Computed values

RbGaC2O6 (space group #148) (in the unit cell of RbAlC2O6) was studied in DD-r²SCANH, where its theoretical smallest direct gap equals 9.350 eV.
CsBrCl2 (space group R-3m) was studied in GGA-PBEsol, where its theoretical smallest direct gap equals 2.654 eV.
Cs3NaS (space group #221) was studied in mBJ, where its theoretical smallest direct gap equals 0.833 eV.
GaAl3P2As2 (space group #25) was studied in GW (G0W0 from r²SCAN), where its theoretical smallest direct gap equals 2.209 eV.
Within HSE, BaBi2S4 (space group #63) is found to have a theoretical smallest direct gap of 1.498 eV.
Within r²SCAN-L, CaAgSeBr (space group R-3m) is found to have a theoretical smallest direct gap of 1.917 eV.
Experimentally, unstrained ZnO (adamantine, P63mc) has a band gap of 3.3 eV (300 K). Within DD-r²SCANH, B1 ZnO (uniaxially strained by +1.5% along [001]) is found to have a theoretical smallest direct gap of 4.350 eV.
AuBiS2 (space group R-3m) (+0.75% biaxial strain in the (0001) plane) was studied in DSH, where its theoretical smallest direct gap equals 2.583 eV.
Within GGA-PBEsol, Sc5Ga3N8 (space group #166) (in the unit cell of Sc5Al3N8) is found to have a theoretical smallest direct gap of 1.432 eV.
In experiments on unstrained PtS (P42/mmc), the band gap is 0.64 eV (thermal gap). Within M08-HX, tetragonal PtS ((110) in-plane biaxial strain of -1.6%) is found to have a theoretical smallest direct gap of 4.743 eV.
CaGeS2 (space group #6) was studied in HSE, where its theoretical smallest direct gap equals 0.970 eV.
In the lab, BN (hexagonal (h-BN), P63/mmc) shows a smallest direct gap of 6.45 eV (film, doped, 300 K, photocurrent excitation spectroscopy). Within GFN1-xTB (tight binding), rhombohedral BN (uniaxially strained by -1% along [11-20]) is found to have a theoretical smallest direct gap of 4.053 eV.
Within HSE06+D3(BJ), HfZr2S2Se4 (space group #156) is found to have a theoretical smallest direct gap of 1.622 eV.
Sr3VPO8 (space group #160) (external pressure of 5 GPa) was studied in PBE0, where its theoretical smallest direct gap equals 6.582 eV.
Within HSE12s, PbCd3S2Te2 (space group #156) is found to have a theoretical smallest direct gap of 1.146 eV and a hole mass (harmonic mean over directions) of 0.366 m_e.
SeO2 (space group P42/mbc) (+2.25% shear strain between [110] and [001]) was studied in r²SCAN+D3(BJ), where its theoretical smallest direct gap equals 4.309 eV.